crystal  symmetry  case  theory  remark  result  measured
NiSc  Pm-3m  -3% biaxial strain in the (001) plane  MS2  doubtful: the k-mesh, or the interpolation on it, may be too coarse  density of states within about 0.2 eV of the Fermi energy 0.649 states/eV per atom  -
Fe2CoNi  P2/m  -  PBEsol  -  density of states within about 0.2 eV of the Fermi energy 0.986 states/eV per atom; average Fermi velocity 2.659 10⁵ m/s; spin polarisation near the Fermi level -61.66 %; largest on-site spin moment 2.523 Bohr magnetons  -
Nb₂GeAs  P6₃/mmc  -  PBEsol  -  density of states within about 0.2 eV of the Fermi energy 0.554 states/eV per atom  -
CaMn2Te3  P-3m1  -  LDA  not the ground state  density of states within about 0.2 eV of the Fermi energy 0.603 states/eV per atom; spin polarisation near the Fermi level 8.89 %; largest on-site spin moment 4.037 Bohr magnetons  -
Co₃Pd₂  R3̄m  +1.6% biaxial strain parallel to (001), zero out-of-plane strain  PBEsol  -  density of states within about 0.2 eV of the Fermi energy 1.032 states/eV per atom; spin polarisation near the Fermi level -70.15 %; largest on-site spin moment 1.916 Bohr magnetons; mean in-plane stress σ∥ (positive = tensile) 7.548 GPa  -
Ru4Co  R-3m  -  PBE  -  density of states within about 0.2 eV of the Fermi energy 1.294 states/eV per atom; spin polarisation near the Fermi level -6.93 %; largest on-site spin moment 1.474 Bohr magnetons  -
ordered Si₀.₅Sn₀.₅  Cm  -  LDA  doubtful  density of states within about 0.2 eV of the Fermi energy 0.072 states/eV per atom  -
Pb₃Si  P4̄m2  -  PBEsol  -  density of states within about 0.2 eV of the Fermi energy 0.270 states/eV per atom; average Fermi velocity 6.258 10⁵ m/s; Hill-averaged shear modulus GH 9.09 GPa; Hill-averaged Young's modulus 25.23 GPa; elastic constant C11 51.94 GPa; elastic constant C12 27.34 GPa  -
SnCu₂Ag  Pmm2  -  PBEsol  doubtful  density of states within about 0.2 eV of the Fermi energy 0.276 states/eV per atom  -
barium manganese arsenide  I4/mmm  at a pressure of 20 GPa  TPSS  -  density of states within about 0.2 eV of the Fermi energy 0.641 states/eV per atom; spin polarisation near the Fermi level -6.61 %; largest on-site spin moment 1.803 Bohr magnetons  BaMn2As2 (tetragonal ThCr2Si2-type, I4/mmm) at ambient pressure: ordered moment = 3.88 μB (for Mn, 10 K, neutron powder diffraction)
Sn₂CuPt  Pnnm  under biaxial strain of +1.5% in the (001) plane  PBE  -  density of states within about 0.2 eV of the Fermi energy 0.389 states/eV per atom; E(ε) − E(0) 3.371 meV per atom  -
Cu₂NF  P4̄m2  under biaxial strain of -2.4% in the (001) plane  PBEsol+D3  -  density of states within about 0.2 eV of the Fermi energy 0.324 states/eV per atom; average Fermi velocity 3.471 10⁵ m/s  -